crystal & space group & case & theory & calculated E_gap [eV] & lab value \\
\hline
orthorhombic gallium aluminum phosphide Ga2AlP3 & Imm2 & - & rSCAN & 1.9 & - \\
Co3Cu3Cd2N2 & P-4m2 & +2.4% biaxial strain in the (001) plane, other dimensions held & HSE03 & 0.0 & - \\
monoclinic Al6Ga2P7N & Cm & +3% shear, axes [001] and [010] & HSE06@PBE & 1.3 & - \\
hexagonal indium niobium sulfide InNbS4 & P-6m2 & uniaxial [11-20] strain of +1% & PBE+D3(BJ) & 0.0 & - \\
monoclinic ordered Ba0.5Sr0.5TiO3 & Cm & +5.4% shear, axes [100] and [010] & SCAN & 2.6 & Ba0.5Sr0.5TiO3 (alloy, Pm-3m): optical gap 3.2 eV (film, spin-coated at 8000 rpm on Si, annealed at 850 C, Tauc plot from reflectance) \\
TiBr2 & - & sheet, -1.2% uniaxial strain along a shortest lattice vector & DFT (PBEsol) & 0.3 & - \\
monoclinic HfTi5C3N3 & Cm & - & vdW-DF-cx & 0.0 & - \\
GaAlO3 & R3c & +0.5% biaxial strain in the (0001) plane & DFT-LDA & 4.1 & GaAlO3 (alloy, R-3c): band gap 6.45 eV (film, XPS energy-loss onset) \\
cubic copper(I) sulfide & - & - & HSEsol & 0.3 & Cu2S (phase not stated): band gap 1.2 eV \\
sinoite (disilicon dinitride oxide) & - & at 15 GPa & revPBE+D3(BJ) & 5.8 & - \\
Mn2PtPd5 & P4/mmm & -1.6% biaxial strain in the (110) plane & DFT (PBEsol) & 0.0 & - \\
monoclinic ordered MoS1.5Se0.25Te0.25 & Pm & +1.5% shear, axes [010] and [001] & DFT-LDA & 0.5 & - \\
cubic calcium fluoride (CaF2) & Fm-3m & - & DFT (PBEsol) & 7.2 & optical gap 11.11 eV (single crystal, synchrotron normal-incidence reflectance) \\
cubic titanium orthosilicate (TiSiO4) & F-43m & constrained to the GeSiO4 lattice & DFT (PBEsol) & 4.6 & - \\
SrSc2PbO6 & R32 & - & DFT (PBE) & 0.4 & - \\
orthorhombic antimony selenide (Sb2Se3) & Pnma & -1% (100) biaxial strain & PBE0@PBE & 1.7 & unstrained Sb2Se3 (Pnma): band gap 1.18 eV (298 K) \\
cubic cesium lead bromide & - & +0.75% shear, axes [001] and [110] & HSEsol & 2.4 & - \\
Ti4VCrC4 & C2/m & -3.6% biaxial strain in the (001) plane, other dimensions held & DFT-LDA & 0.0 & - \\
tetragonal ordered BaZr0.5Ti0.5O3 & P4/mmm & uniaxial [001] strain of +2% & r2SCAN+rVV10 & 2.2 & unstrained BaZr0.5Ti0.5O3 (alloy, Pm-3m): band gap 3.3 eV (diffuse reflectance) \\
hexagonal TaWAs2Cl2 & P-6m2 & - & PBE+D3(BJ) & 0.0 & - \\
rhombohedral Ge2SiN4 & R3m & - & PBE0@PBE & 3.9 & - \\
thortveitite-type indium germanate & C2/m & - & GW (G₀W₀@PBE) & 3.2 & band gap 4.43 eV \\
trigonal HfSeS & P-3m1 & +1.5% (0001) biaxial strain & PBEsol0 & 1.7 & - \\
rhombohedral ordered LiGa0.5Al0.5Ge & R3m & +5.4% shear, axes [11-20] and [0001] & HSE06 hybrid DFT & 0.2 & - \\
trigonal AlBN2 & P-3m1 & at 1.5 GPa & PBE+D3(BJ) & 1.8 & - \\
orthorhombic Mo-Ir-Co-Ni compound MoIrCoNi & Pmmm & +4.5% shear, axes [100] and [001] & r2SCAN+rVV10 & 0.0 & - \\
w-boron nitride & P6_3mc & - & HSE06@PBE & 6.6 & BN (hexagonal, P63/mmc): band gap 6.4 eV (approximate) \\
ZrO2 & P42/nmc & at 2.5 GPa & GW (G₀W₀@PBE) & 5.6 & ZrO2 (tetragonal, P42/nmc) at ambient pressure: band gap 5.8 eV \\
hexagonal ordered InGa0.5Al0.5S3 & P-6m2 & - & HSE06@PBE & 1.3 & - \\
AlVO4 & Cmmm & - & GW (G₀W₀@PBE) & 1.4 & - \\
orthorhombic lead bismuth hafnium oxide PbBi2HfO6 & Pmm2 & - & TPSS & 1.0 & - \\
monoclinic Sr2CP2Cl2 & C2/m & -3% (001) biaxial strain & GLLB-SC & 2.6 & - \\